| compound | symmetry | system | theory | average volume per atom [Å3/atom] | experiment |
|---|---|---|---|---|---|
| AlSc₃YN₅ | Cm | - | PBEsol | 11.3 | - |
| BiRb₃ | Fm3̄m | at 2 GPa | PBEsol | 38.7 | - |
| FeGd₂C₄ | Ibam | - | PBE+U | 13.4 | - |
| ordered CdSe₀.₅Te₀.₅ | P3m1 | - | LDA | 30.5 | - |
| NbC | P6₃/mmc | - | LDA | 12.8 | NbC (Fm-3m): volume = 11.16 Å³/atom (diffraction) |
| ZnPdNi₃Co₃ | P4mm | - | PBEsol | 11.3 | - |
| ordered CdS₀.₅Se₀.₅ | Cm | - | LDA | 25.9 | - |
| ordered W₀.₂₅Mo₀.₇₅O₂ | Cmmm | - | RPBE | 11.4 | - |